{"compound": "monoclinic MoS2Se2W", "space_group": "Pm", "system": "neutral vacancy on the Mo sublattice (site 2 of 2), relative to the pure elements, supercell of 24 atoms", "method": "MACE-MPA-0+D3(BJ) (machine-learned potential)", "formation energy [eV]": 4.39}
{"compound": "rhombohedral Mg8SSe4Te3", "space_group": "R-3m", "method": "DFT-PBEsol", "elastic constant C12 [GPa]": 32.67, "elastic constant C13 [GPa]": 33.81, "elastic constant C33 [GPa]": 109.8, "elastic constant C44 [GPa]": 39.76, "Poisson's ratio (Voigt–Reuss–Hill average)": 0.229, "longitudinal wave speed cL in a polycrystal [km/s]": 5.048}
{"compound": "rhombohedral sodium tantalum niobium sulfide (Na2TaNbS6)", "space_group": "R3", "method": "DFT-PBE", "crystallographic density Dx [g cm⁻³]": 3.889, "mean nearest-neighbor separation [Å]": 2.407, "cell parameter a [Å]": 6.701, "lattice parameter c [Å]": 16.87, "mean Na–neighbor distance (6 nearest neighbors) [Å]": 2.922}
{"compound": "MnP-type PdSi", "space_group": "Pnma", "system": "(010) surface, 6.9 Å film", "method": "DFT-r2SCAN", "remark": "doubtful: it includes the strain energy of another functional's geometry", "surface formation energy [J m-2]": 1.49}
{"compound": "monoclinic cadmium zinc telluride (Cd2ZnTe3)", "space_group": "Pm", "method": "Stillinger-Weber (force field)", "bulk modulus B0 [GPa]": 46}
{"compound": "rhombohedral ordered Ge1.5Si1.5N4", "space_group": "R3", "method": "DFT-HSE06", "calculated largest spacing between adjacent energy levels near the Fermi level [eV]": 4.523, "calculated HOMO-LUMO gap [eV]": 4.523}
{"compound": "aluminum oxide (Al2O3)", "system": "(0001) surface slab, thickness ≈ 9 Å, In substituted for the outermost Al", "method": "DFT-r2SCAN", "valence band maximum below the vacuum level [eV]": 4.66}
{"compound": "tetragonal CdMoO6Te", "space_group": "P-42_1m", "method": "r2SCAN+D3(BJ)", "cell parameter a [Å]": 5.266, "lattice parameter c [Å]": 9.011, "crystallographic density Dx [g cm⁻³]": 5.741, "mean nearest-neighbor separation [Å]": 1.864, "avg. interlayer spacing [Å]": 9.011, "experiment": "a = 5.284 Å (tetragonal), density 5.59 g/cm³ (tetragonal, directly measured density)"}
{"compound": "tetragonal potassium lanthanum titanium oxide (KLaTi2O6)", "space_group": "I-42m", "method": "AM05", "V/N [Å^3/atom]": 11.8}
{"compound": "L12 Ag3In", "system": "neutral H interstitial, periodic cell with 32 atoms", "method": "DFT (LDA)", "remark": "doubtful: the k-mesh, or the interpolation on it, may be too coarse", "near-Fermi-level density of states (DOS, window half-width ≈ 0.4 eV) [states/eV per atom]": 0.291}
{"compound": "orthorhombic Ag3PS4", "space_group": "Pmn2_1", "system": "(100) facet, 11.3-Å-thick slab", "method": "PBE+D3(BJ)", "valence band maximum below the vacuum level [eV]": 5.62}
{"compound": "monoclinic magnesium cadmium zinc telluride (MgCd2ZnTe4)", "space_group": "Cm", "system": "(010) facet, 11.5-Å-thick slab", "method": "PW91", "calculated lowest direct bandgap [eV]": 1.570}
{"compound": "Ga4S2SeTe", "system": "2D slab", "method": "DFT-r2SCAN", "valence band maximum below the vacuum level [eV]": 5.92}
{"compound": "trigonal indium gallium aluminum phosphide (InGaAlP3)", "space_group": "P3m1", "system": "Cd on the Ga site (site 1 of 2), substitution level 1/6", "method": "r2SCAN+rVV10", "remark": "doubtful: it includes the strain energy of another functional's geometry", "energy of substitution [eV]": 1.42}
{"compound": "zinc-blende InP", "space_group": "F-43m", "system": "neutral P vacancy, 32-atom cell", "method": "DFT-PBE", "calculated largest spacing between adjacent energy levels near the Fermi level [eV]": 0.821, "calculated HOMO-LUMO gap [eV]": 0.000, "experiment": "undoped InP (zincblende, F-43m): band gap 1.42 eV"}
{"compound": "rhombohedral CdSSeSn", "space_group": "R3m", "system": "2D slab, 2-layer-thick film", "method": "rVV10", "remark": "doubtful", "valence band maximum below the vacuum level [eV]": 5.30}
{"compound": "monoclinic As2Ba2Se5", "space_group": "P2_1", "system": "neutral vacancy on the As sublattice (site 1 of 4), relative to the pure elements, supercell of 36 atoms", "method": "DFT-PBE", "formation energy [eV]": 1.67}
{"compound": "orthorhombic Ta-W compound TaW", "space_group": "Cmmm", "method": "PET-OMAD-S (machine-learned potential)", "V/N [Å^3/atom]": 16.5}
{"compound": "tetragonal GaPSe4", "space_group": "I-4", "system": "(100) facet, 12.0-Å-thick slab", "method": "DFT-PBE", "CBM depth below vacuum [eV]": 4.52}
{"compound": "monoclinic ordered AlSe0.875S0.125", "space_group": "Cm", "system": "Pb on the Al site (site 8 of 8), substitution level 1/16", "method": "DFT-r2SCAN", "remark": "doubtful: it includes the strain energy of another functional's geometry", "energy of substitution [eV]": 2.16}
{"compound": "In3GaN4", "space_group": "P-43m", "method": "PET-MAD-S 1.6 (machine-learned potential)", "ΔEf [eV/atom]": -0.22}
{"compound": "PbGe5", "space_group": "C2/m", "system": "(110) surface, 8.0 Å film", "method": "r2SCAN+D3(BJ)", "electron work function [eV]": 4.46}
{"compound": "2H-S2Sn", "system": "2D slab, 4-layer-thick film", "method": "HSE06@PBE", "CBM depth below vacuum [eV]": 4.97, "experiment": "S2Sn (P-3m1): electron affinity 4.16 eV (single crystal, 300 K, slight surface contamination, possible band bending, XPS and IPES)"}
{"compound": "tetragonal potassium iron arsenide (KFe2As2)", "space_group": "I4/mmm", "system": "(101) facet, 7.1-Å-thick slab", "method": "DFT-r2SCAN", "near-Fermi-level density of states (DOS, window half-width ≈ 0.2 eV) [states/eV per atom]": 0.607, "spin polarisation in the vicinity of the Fermi level [%]": -39.58, "maximum spin magnetic moment on a single atom [μ_B]": 2.409}
{"compound": "hexagonal titanium niobium nitride (TiNbN2)", "space_group": "P-6m2", "method": "DFT-PBEsol", "lowest zone-center optical phonon frequency (negative if imaginary) [1/cm]": 202.5}
{"compound": "B2 CdSc", "method": "DFT-PBEsol", "near-Fermi-level density of states (DOS, window half-width ≈ 0.2 eV) [states/eV per atom]": 1.059, "mean Fermi speed [10⁵ m/s]": 3.343}
{"compound": "hexagonal Co-Cu compound CoCu", "space_group": "P-6m2", "system": "(11-20) facet, 4.9-Å-thick slab", "method": "DFT-PBE", "net magnetic moment μ [μB per atom]": 0.88}
{"compound": "matlockite-type BrFPb", "system": "S on the Br site, substitution level 1/8", "method": "vdW-DF", "remark": "doubtful: it includes the strain energy of another functional's geometry", "energy of substitution [eV]": 2.40}
{"compound": "monoclinic ordered Sb2Se0.5Te2.5", "space_group": "Cm", "system": "(010) facet, 4.2-Å-thick slab", "method": "DFT-PBE", "mean nearest-neighbor separation [Å]": 2.742, "slab thickness between the outermost nuclei [Å]": 4.895, "shortest interatomic distance [Å]": 2.583}
{"compound": "monoclinic aluminum indium gallium arsenide (AlInGaAs3)", "space_group": "Cc", "method": "PBE+D3", "calculated energy band gap [eV]": 0.60}
{"compound": "trigonal ordered SnS1.5Se0.5", "space_group": "P3m1", "system": "I on the S site (site 1 of 3), 8.33% I doping", "method": "PBE+D3(BJ)", "cell parameter a [Å]": 3.742, "lattice parameter c [Å]": 12.05, "average nearest-neighbor distance at the 3-coordinate dopant site [Å]": 3.024, "lattice volume change on a per-atom basis [%]": 4.618}
{"compound": "bcc Sr", "method": "DFT-r2SCAN", "bulk modulus B0 [GPa]": 10, "experiment": "Sr (Fm-3m): bulk modulus 11.61 GPa"}